First-principles data

compound  space group  system  experiment  method  remark  highest-frequency Γ mode without LO–TO splitting [cm-1]
hexagonal InN (indium nitride)  No. 187  -  InN (F-43m): highest zone-centre phonon 457 cm⁻¹ (film, Raman scattering)  vdW-DF2  without LO-TO splitting  232
Fe2AlSi  P4/mmm  -2.4% biaxial strain in the (100) plane  -  PBEsol  without LO-TO splitting  427
chalcopyrite silver aluminum selenide  No. 122  +1% uniaxial deformation along [001]  -  HSE06  without LO-TO splitting  361
monoclinic Y4Te3S4  No. 12  applied [100]–[010] shear of +3.6%  -  PBEsol  without LO-TO splitting  322
tetragonal Au2HgGeTe4  No. 121  -  -  MACE-MPA-0 (machine-learned potential)  without LO-TO splitting  160
monoclinic In8P5Sb3  No. 6  -  -  PBEsol  without LO-TO splitting  318
monoclinic K2Ag2ThS4  No. 12  +1.6% uniaxial deformation along [100]  -  r²SCAN  without LO-TO splitting  282
rhombohedral In5NP2As2  No. 160  -2.4% isotropic strain within the (0001) plane  -  r²SCAN  without LO-TO splitting  512